DFT results

At the r²SCAN+U shifted to the HSE06 gap level, the barium holmium nickel oxide BaHo₂NiO₅ [No. 71] shows a refractive index at long wavelengths of 2.02, an electronic permittivity of 4.07, a refractive index at 589 nm of 2.06, a birefringence at long wavelengths of 0.032, a birefringence at 589 nm of 0.036 and a Abbe number of 37.

At the r²SCAN+rVV10 shifted to the HSE06 gap level, KCu2TcCl8 [P-1] shows a refractive index at long wavelengths of 2.28, an electronic permittivity of 5.19, a refractive index at 589 nm of 2.19, a birefringence at long wavelengths of 0.492, a birefringence at 589 nm of 0.450 and an onset of direct absorption at 1 per μm of 1.00 eV.

At the r²SCAN+rVV10 shifted to the HSE06 gap level, EuAg2Te2 [P-3m1] shows a refractive index at long wavelengths of 2.85, an electronic permittivity of 8.14, a refractive index at 589 nm of 3.37, a birefringence at long wavelengths of 0.048, a birefringence at 589 nm of 0.307 and an onset of direct absorption at 1 per μm of 1.41 eV.

According to r²SCAN+rVV10 shifted to the HSE06 gap, SrCaCdBi2 [Cmc21] has a refractive index at long wavelengths of 3.67, an electronic permittivity of 13.5, a refractive index at 589 nm of 4.61, a birefringence at long wavelengths of 0.544, a birefringence at 589 nm of 0.083 and an onset of direct absorption at 1 per μm of 0.66 eV.

At the r²SCAN+U shifted to the HSE06 gap level, the magnesium cobalt oxide MgCoO₂ [No. 11] shows a refractive index at long wavelengths of 1.91, an electronic permittivity of 3.65, a refractive index at 589 nm of 1.95, a birefringence at long wavelengths of 0.027, a birefringence at 589 nm of 0.033 and a Abbe number of 35.

According to r²SCAN shifted to the HSE06 gap, NaEuSiO₄ [No. 62] has a refractive index at long wavelengths of 1.70, an electronic permittivity of 2.88, a refractive index at 589 nm of 1.73, a birefringence at long wavelengths of 0.069, a birefringence at 589 nm of 0.081 and a Abbe number of 23.

According to r²SCAN+U+rVV10 shifted to the HSE06 gap, the titanium chloride TiCl₃ [No. 15] has a refractive index at long wavelengths of 1.93, an electronic permittivity of 3.73, a refractive index at 589 nm of 2.00, a birefringence at long wavelengths of 0.137, a birefringence at 589 nm of 0.181 and an onset of direct absorption at 1 per μm of 2.62 eV. As measured, TiCl3 (P63/mcm) has a refractive index of 1.85 (at 700 nm, optical interference during film growth).

According to r²SCAN shifted to the HSE06 gap, LaSiP₃ [No. 33] has a refractive index at long wavelengths of 3.25, an electronic permittivity of 10.6, a refractive index at 589 nm of 3.81, a birefringence at long wavelengths of 0.161, a birefringence at 589 nm of 0.336 and an onset of direct absorption at 1 per μm of 1.50 eV.

At the r²SCAN shifted to the HSE06 gap + SOC level, the rubidium lead bromide RbPb₂Br₅ [No. 140] shows a refractive index at long wavelengths of 2.23, an electronic permittivity of 4.97, a refractive index at 589 nm of 2.36, a birefringence at long wavelengths of 0.077, a birefringence at 589 nm of 0.096 and a Abbe number of 12.

At the r²SCAN+rVV10 shifted to the HSE06 gap level, RaAg2SnSe4 [I222] shows a refractive index at long wavelengths of 2.60, an electronic permittivity of 6.75, a refractive index at 589 nm of 2.90, a birefringence at long wavelengths of 0.180, a birefringence at 589 nm of 0.266 and an onset of direct absorption at 1 per μm of 2.26 eV.

According to r²SCAN+rVV10 shifted to the HSE06 gap, Cs2Co2PtSe4 [Fmmm] has a refractive index at long wavelengths of 2.57, an electronic permittivity of 6.59, a refractive index at 589 nm of 2.99, a birefringence at long wavelengths of 0.226, a birefringence at 589 nm of 0.580 and an onset of direct absorption at 1 per μm of 1.97 eV.

According to r²SCAN+rVV10 shifted to the HSE06 gap, CsGeSbBr₆ [No. 149] has a refractive index at long wavelengths of 2.07, an electronic permittivity of 4.28, a refractive index at 589 nm of 2.19, a birefringence at long wavelengths of 0.027, a birefringence at 589 nm of 0.042 and a Abbe number of 11.

According to r²SCAN shifted to the HSE06 gap, the scandium indium fluoride ScIn₃F₆ [No. 87] has a refractive index at long wavelengths of 1.96, an electronic permittivity of 3.86, a refractive index at 589 nm of 2.07, a birefringence at long wavelengths of 0.017, a birefringence at 589 nm of 0.024 and a Abbe number of 12.

At the r²SCAN+rVV10 shifted to the HSE06 gap level, (SOF₃)(AsF₆) [No. 62] shows a refractive index at long wavelengths of 1.42, an electronic permittivity of 2.01, a refractive index at 589 nm of 1.42, a birefringence at long wavelengths of 0.021, a birefringence at 589 nm of 0.021 and a Abbe number of 100.

According to r²SCAN+rVV10 shifted to the HSE06 gap, C₈H₁₄O₈ [No. 2] has a refractive index at long wavelengths of 1.57, an electronic permittivity of 2.46, a refractive index at 589 nm of 1.58, a birefringence at long wavelengths of 0.084, a birefringence at 589 nm of 0.088 and a Abbe number of 68.

According to r²SCAN+rVV10 shifted to the HSE06 gap, the cesium praseodymium samarium telluride Cs₃Pr₂SmTe₆ [No. 12] has a refractive index at long wavelengths of 2.48, an electronic permittivity of 6.13, a refractive index at 589 nm of 2.81, a birefringence at long wavelengths of 0.132, a birefringence at 589 nm of 0.261 and an onset of direct absorption at 1 per μm of 2.59 eV.

According to r²SCAN+rVV10 shifted to the HSE06 gap, the rubidium thallium silver chloride RbTlAgCl₆ [No. 5] has a refractive index at long wavelengths of 1.88, an electronic permittivity of 3.53, a refractive index at 589 nm of 2.07, a birefringence at long wavelengths of 0.235, a birefringence at 589 nm of 0.316 and an onset of direct absorption at 1 per μm of 1.72 eV.

According to r²SCAN+U shifted to the HSE06 gap, Ba₂Ni(BO₃)₂ [No. 166] has a refractive index at long wavelengths of 1.83, an electronic permittivity of 3.33, a refractive index at 589 nm of 1.85, a birefringence at long wavelengths of 0.095, a birefringence at 589 nm of 0.101 and a Abbe number of 55.

At the r²SCAN shifted to the HSE06 gap level, Cs4LiNp3O12 [Immm] shows a refractive index at long wavelengths of 1.97, an electronic permittivity of 3.90, a refractive index at 589 nm of 2.02, a birefringence at long wavelengths of 0.029, a birefringence at 589 nm of 0.035 and a Abbe number of 26.

According to r²SCAN shifted to the HSE06 gap, Tl2MnTi2S6 [C2/m] has a refractive index at long wavelengths of 3.25, an electronic permittivity of 10.6, a refractive index at 589 nm of 3.16, a birefringence at long wavelengths of 0.232, a birefringence at 589 nm of 0.827 and an onset of direct absorption at 1 per μm of 1.34 eV.

According to r²SCAN+rVV10 shifted to the HSE06 gap, the thallium lanthanum dysprosium telluride Tl₃La₂DyTe₆ [No. 12] has a refractive index at long wavelengths of 2.92, an electronic permittivity of 8.54, a refractive index at 589 nm of 3.36, a birefringence at long wavelengths of 0.022, a birefringence at 589 nm of 0.009 and an onset of direct absorption at 1 per μm of 2.38 eV.

At the r²SCAN+rVV10 shifted to the HSE06 gap level, Na3SrEu2BiSb2 [Amm2] shows a refractive index at long wavelengths of 2.95, an electronic permittivity of 8.70, a refractive index at 589 nm of 3.16, a birefringence at long wavelengths of 0.262, a birefringence at 589 nm of 0.361 and an onset of direct absorption at 1 per μm of 1.16 eV.

According to r²SCAN+U shifted to the HSE06 gap, Ba₃CoSb₂O₉ [No. 194] has a refractive index at long wavelengths of 1.96, an electronic permittivity of 3.85, a refractive index at 589 nm of 2.00, a birefringence at long wavelengths of 0.009, a birefringence at 589 nm of 0.010 and a Abbe number of 35.

At the r²SCAN shifted to the HSE06 gap level, the rubidium lead copper fluoride RbPbCuF₆ [No. 74] shows a refractive index at long wavelengths of 1.74, an electronic permittivity of 3.04, a refractive index at 589 nm of 1.92, a birefringence at long wavelengths of 0.057, a birefringence at 589 nm of 0.202 and an onset of direct absorption at 1 per μm of 2.08 eV.

According to r²SCAN+rVV10 shifted to the HSE06 gap, KTlTeSe₄ [No. 8] has a refractive index at long wavelengths of 3.23, an electronic permittivity of 10.4, a refractive index at 589 nm of 3.85, a birefringence at long wavelengths of 0.345, a birefringence at 589 nm of 1.337 and an onset of direct absorption at 1 per μm of 1.51 eV.

At the r²SCAN shifted to the HSE06 gap level, LiY2MnS5 [Cmc21] shows a refractive index at long wavelengths of 2.82, an electronic permittivity of 7.97, a refractive index at 589 nm of 2.81, a birefringence at long wavelengths of 0.181, a birefringence at 589 nm of 0.729 and an onset of direct absorption at 1 per μm of 1.34 eV.

At the r²SCAN+U shifted to the HSE06 gap level, the bismuth nickel indium oxide BiNi₂InO₆ [No. 146] shows a refractive index at long wavelengths of 2.32, an electronic permittivity of 5.39, a refractive index at 589 nm of 2.56, a birefringence at long wavelengths of 0.085, a birefringence at 589 nm of 0.081 and an onset of direct absorption at 1 per μm of 1.82 eV.

According to r²SCAN+U shifted to the HSE06 gap, Li2Mn3GaO8 [C2/m] has a refractive index at long wavelengths of 2.17, an electronic permittivity of 4.69, a refractive index at 589 nm of 2.26, a birefringence at long wavelengths of 0.148, a birefringence at 589 nm of 0.176 and an onset of direct absorption at 1 per μm of 2.74 eV.

At the r²SCAN shifted to the HSE06 gap level, Li₈PoO₆ [No. 148] shows a refractive index at long wavelengths of 1.94, an electronic permittivity of 3.75, a refractive index at 589 nm of 1.99, a birefringence at long wavelengths of 0.047, a birefringence at 589 nm of 0.046 and a Abbe number of 23.

At the r²SCAN shifted to the HSE06 gap level, FrRbAu₂ intermetallic [No. 38] shows a refractive index at long wavelengths of 3.53, an electronic permittivity of 12.5, a refractive index at 589 nm of 2.55, a birefringence at long wavelengths of 1.176, a birefringence at 589 nm of 0.298 and an onset of direct absorption at 1 per μm of 0.24 eV.

According to r²SCAN+rVV10 shifted to the HSE06 gap, Fr₂Mg₂Po₃ [No. 12] has a refractive index at long wavelengths of 2.36, an electronic permittivity of 5.56, a refractive index at 589 nm of 2.65, a birefringence at long wavelengths of 0.017, a birefringence at 589 nm of 0.184 and an onset of direct absorption at 1 per μm of 2.07 eV.

At the r²SCAN+U shifted to the HSE06 gap level, LiFe(CO₃)(SO₄) [No. 4] shows a refractive index at long wavelengths of 1.60, an electronic permittivity of 2.55, a refractive index at 589 nm of 1.63, a birefringence at long wavelengths of 0.131, a birefringence at 589 nm of 0.152 and a Abbe number of 21.